[r²SCAN] tetragonal ordered Hf0.5Zr0.5O2 [I-4m2], at 10 gigapascals: theoretical band gap = 4.67 eV
[PBEsol+DMFT] orthorhombic Ru2YGeSi [Fmm2]: theoretical band gap = 0.00 eV
[LDA] tetragonal SnIn2ZnAs4 [I-42m]: theoretical band gap = 0.00 eV
[HISS] Co2C [Pnnm]: theoretical band gap = 0.00 eV
[HSE06] orthorhombic Rh3AsP [I212121], +2.4% (100) biaxial strain: theoretical band gap = 0.00 eV
[r2SCAN+D3(BJ)-ATM] NbW2CN2 [Cm]: theoretical band gap = 0.00 eV
[PBEsol+DMFT] orthorhombic MoW2Ta [Immm]: theoretical band gap = 0.00 eV
[r²SCAN] orthorhombic GaLaOS2 [Pca21]: theoretical band gap = 2.88 eV; vs experiment: GaLaOS2 (Pbcm): band gap 3.0 eV (diffuse reflectance)
[r2SCANh] monoclinic SnAl2ZnN4 [Pm]: theoretical band gap = 2.02 eV
[r²SCAN] monoclinic Er2Ba2O5 [C2/m], +0.75% (010) biaxial strain: theoretical band gap = 2.87 eV
[CAM-B3LYP] delafossite AlCuO2 [R-3m], uniaxial [0001] strain of +2%: theoretical band gap = 6.68 eV
[HISS] orthorhombic Ga2IrSc [Cmcm], at 3 gigapascals: theoretical band gap = 0.00 eV
[DD-PBE0] monoclinic AlAgSe2O8 [C2/m]: theoretical band gap = 5.34 eV
[AM05] scheelite SrWO4 [I41/a]: theoretical band gap = 4.42 eV
[TASK] half-Heusler CoTiAs, at 16 gigapascals: theoretical band gap = 1.75 eV
[LDA] rhombohedral AlV3Nb2 [R-3m], under biaxial strain of +2.4% in the (11-20) plane, other dimensions fixed: theoretical band gap = 0.00 eV
[revPBE0] orthorhombic PbSiO4 [Cmmm]: theoretical band gap = 2.44 eV
[LDA] monoclinic Au2Pd2Sr2SiGe3 [C2]: theoretical band gap = 0.00 eV
[HSE06] Cu3PSe4 [I-42m]: theoretical band gap = 1.27 eV; vs experiment: Cu3PSe4 (Pmn21): band gap 1.35 eV (optical band gap)
[vdW-DF3-opt2] tetragonal Cu5ZrP [P4/mmm], in the ZrIr5P lattice: theoretical band gap = 0.00 eV
[HISS] tetragonal AuTiZr2 [P4/mmm]: theoretical band gap = 0.00 eV
[r2SCAN+rVV10] monoclinic Ge3Si6C [Cm], uniaxial [001] strain of -3% (remark: doubtful: the gap is so narrow that the bands may be crossed or inverted): theoretical band gap = 0.12 eV
[r2SCAN+D4] monoclinic ZnSrBaTeO6 [Cm]: theoretical band gap = 1.97 eV
[B3PW91] K2Ag2ThS4 [C2/m], -0.8% uniaxial strain along [100]: theoretical band gap = 2.87 eV
[LC-ωPBE] orthorhombic CdGePSb [I212121], in the CdGePAs lattice: theoretical band gap = 5.06 eV
[PBEsol] cubic Mg3CaSi2 [Pn-3m]: theoretical band gap = 0.22 eV
[HSE06] tetragonal ScBaGeF [P4/nmm]: theoretical band gap = 1.38 eV
[HSE06] orthorhombic Sn3SeS [Cmcm]: theoretical band gap = 0.00 eV
[HSE06] monoclinic MgSbS2Br [C2/m]: theoretical band gap = 2.56 eV
[LDA] Fe5Al3 [Im-3m]: theoretical band gap = 0.00 eV
[LDA] tetragonal AlPt6Ge [I-42m]: theoretical band gap = 0.00 eV
[HSE06] cubic perovskite BaRuO3 [Pm-3m]: theoretical band gap = 0.00 eV